formula  space group  system  expt.  method  remark  result
Ge₂SnSSe₂  C2  C2 order with 50% unlike pairs  -  optB86b-vdW  doubtful: the gap is so narrow that the bands may be crossed or inverted  calculated energy band gap 0.03 eV
alpha-cristobalite GeO₂  P4₁2₁2  -  GeO2 (amorphous): longitudinal speed of sound 3.61 km/s (290 K), transverse speed of sound 2.21 km/s (290 K), Debye temperature 307 K (from elastic constants, sound velocities)  r2SCAN meta-GGA  -  stiffness matrix element C33 43.08 GPa; stiffness matrix element C44 46.68 GPa; longitudinal sound speed in the polycrystalline material 3.728 km s⁻¹; v_t (polycrystal) 2.556 km s⁻¹; Θ_D (elastic) 338.2 K
Ni₃ZnAg₂Cu₉  Cm  -  -  DFT (PBEsol)  -  mean distance d_avg of the 12 nearest atoms from the Zn site 2.619 Å
MgPb₄S₄Se  R3m  -  -  PET-OMAD-S (machine-learned potential)  -  lowest optical phonon frequency at Γ (imaginary shown as negative) 33.07 cm^-1
Zr₄MoC₄  I4/m  -  -  WC  doubtful: it includes the strain energy of another functional's geometry  formation enthalpy -0.75 eV/atom
NpN  Fm-3m  -  -  OFR2  -  volume per atom 14.0 Å3/atom
TiO₂  P6₃/mmc  at 8 GPa  TiO2 (P42/mnm) at ambient pressure: volume 10.41 Å³/atom (diffraction)  Buckingham (force field)  -  volume per atom 23.5 Å3/atom
SrIn₂SnO₆  R3̄  -  -  DFT (PBEsol)  -  stiffness matrix element C33 117.8 GPa; stiffness matrix element C44 30.91 GPa; ν_VRH 0.278; longitudinal sound speed in the polycrystalline material 5.277 km s⁻¹; v_t (polycrystal) 2.925 km s⁻¹; Θ_D (elastic) 388.6 K
Na₃CrCl₆  P3̄1c  -  -  r²SCAN+rVV10  -  net spin moment 0.30 μ_B/atom
V₂TiZr₂N₅  R3m  +1.5% uniaxial strain along [0001], other dimensions held  -  SG4  -  electronic DOS in a window of about ±0.2 eV centered on the Fermi energy 0.504 states/eV per atom; energy difference ΔE with respect to the unstrained lattice 2.976 meV per atom; applied uniaxial stress (σ > 0 for tension) 6.867 GPa
VCoSi  R3̄m  -  -  optB86b-vdW  doubtful: it includes the strain energy of another functional's geometry  formation enthalpy -0.20 eV/atom
CaZrO3  P4/mbm  -  CaZrO3 (orthorhombic perovskite, Pnma): refractive index 2.06 (at 589 nm, greatest principal value)  HSE06 hybrid DFT  -  E_onset (α = 10 μm⁻¹) 5.852 eV; reflectivity at 589 nm 10.62 %; RI at 589 nm 1.967; optical extinction coefficient at a wavelength of 589 nm 0.000; RI at 193 nm 2.580; optical extinction coefficient at a wavelength of 193 nm 0.423
Be₂SnGePAs₃  P1  -  -  HSE06 hybrid DFT  -  ρ_calc 4.768 g/cm³; mean nearest-neighbour (NN) spacing 2.271 Å; lattice constant a 5.440 Å; cell parameter along the b axis 5.443 Å; c-axis lattice parameter 6.682 Å; mean distance d_avg of the 4 nearest atoms from the Ge site 2.423 Å
YHf₂NbO₈  I4̄m2  -  -  MACE-MPA-0+D3(BJ) (machine-learned potential)  without LO-TO splitting  highest Γ-point phonon frequency 922 cm^-1
Cu₂CdGeTe₄  Ama2  -  -  HSE06 hybrid DFT  -  calculated energy band gap 0.38 eV
Ba₄SbTe₂Cl  I4/mmm  -  -  HSE06 hybrid DFT  -  formation enthalpy -1.92 eV/atom